Calculated properties

Calculations on TiSnO4 [No. 113] (2/2 SL) with LDA yield a volume of 10.9 Å³ per atom.

Calculations on NiPdGe2 [No. 31] (2/2 SL) with PBE yield a volume of 15.2 Å³ per atom.

Calculations on CsLuScCAs [P4mm] (1 + 1 superlattice) with PBEsol yield a volume of 30.2 Å³ per atom.

Calculations on Y2Ag2MgSn [No. 156] (2/2 SL) with r2SCAN yield a volume of 23.9 Å³ per atom.

With PBE, we obtain for bct tin [No. 139] a volume of 27.9 Å³ per atom. Experiment gives it a volume of 29.51 Å³/atom (diffraction).

With PBEsol, we obtain for BaSrZrSnO6 [No. 123] (2/2 SL) a volume of 14.1 Å³ per atom.

With PBE, we obtain for SnPbSeTe [P4/mmm] a volume of 31.9 Å³ per atom.

Calculations on AgAu [No. 123] (1/1 SL) with EAM (force field) yield a volume of 16.8 Å³ per atom.

With PBE, we obtain for Ga2PSb [P-4m2] a volume of 25.2 Å³ per atom.

With SevenNet-l3i5 (machine-learned potential), we obtain for TaVC2 [No. 187] a volume of 10.5 Å³ per atom.

Calculations on chalcopyrite silver aluminum selenide [No. 122] with PET-MAD-S 1.6 (machine-learned potential) yield a volume of 24.6 Å³ per atom. When AgAlSe2 (I-42d) is measured, the volume is 23.83 Å³/atom (diffraction).

With PET-MAD-S 1.6 (machine-learned potential), we obtain for Zn2SSe [No. 156] a volume of 21.2 Å³ per atom.

Calculations on Li2MgGeO4 [C2/m] with SevenNet-0 (machine-learned potential) yield a volume of 9.1 Å³ per atom.

Calculations on BaSrTi2O6 (BST50) [No. 123] (1/1 SL) with PET-OMat-S (machine-learned potential) yield a volume of 12.7 Å³ per atom.

With PBEsol, we obtain for Hf3Zr3C2N2 [No. 146] (2/2 SL) a volume of 14.3 Å³ per atom.

Calculations on MnSb (manganese antimonide) [No. 194] with MACE-MPA-0 (machine-learned potential) yield a volume of 20.2 Å³ per atom. Experiment gives MnSb (P63/mmc) a volume of 21.26 Å³/atom (diffraction).

With PET-OMat-S (machine-learned potential), we obtain for Ta2NbN3 [No. 189] a volume of 11.0 Å³ per atom.

Calculations on PtPdTe2Se2 [P2/m] (1 + 1 superlattice) with PBE+D3(BJ) yield a volume of 21.9 Å³ per atom.

Calculations on TaAs2 (tantalum diarsenide) [No. 12] with PET-OMAD-S (machine-learned potential) yield a volume of 17.7 Å³ per atom.

Calculations on Pb3CdTe2Se2 [No. 8] (1/1 SL) with MACE-MPA-0 (machine-learned potential) yield a volume of 31.1 Å³ per atom.

Calculations on Hf2SeTe3 [No. 156] with PBE+D3(BJ) yield a volume of 27.5 Å³ per atom.

Calculations on TiCrN2 [No. 123] (3/3 SL) with MACE-MPA-0 (machine-learned potential) (remark: not the ground state) yield a volume of 9.3 Å³ per atom.

With PBEsol+D3(BJ), we obtain for Ga3Sb2As [No. 115] a volume of 25.8 Å³ per atom.

Calculations on Zn2Cd2S2TeSe [P-421m] (2 + 2 superlattice) with PBE yield a volume of 26.4 Å³ per atom.

Calculations on In3AlAs2P2 [No. 8] (2/2 SL) with PET-MAD-S 1.6 (machine-learned potential) yield a volume of 25.6 Å³ per atom.

Calculations on HfZrSe2Te2 [No. 12] (2/2 SL) with LDA yield a volume of 25.6 Å³ per atom.

With PBEsol, we obtain for SiGe [No. 51] (4/4 SL) a volume of 21.3 Å³ per atom.

Calculations on ScVSiGe [Pm] (1 + 1 superlattice) with WC yield a volume of 15.8 Å³ per atom.

With SevenNet-l3i5 (machine-learned potential), we obtain for FeCoNi2B4 [No. 25] (1/1 SL) a volume of 8.1 Å³ per atom.

Calculations on Pb4GeCSn2 [P-4m2] (2 + 2 superlattice) with PET-OMAD-S (machine-learned potential) (remark: doubtful: it relaxed to a cell whose proportions differ from the given one's by over 8%) yield a volume of 30.9 Å³ per atom.

Calculations on HfZr [No. 187] (1/1 SL) with PBE yield a volume of 22.9 Å³ per atom.

With MACE-MPA-0 (machine-learned potential), we obtain for LuZr [P-3m1] (4 + 4 superlattice) a volume of 25.9 Å³ per atom.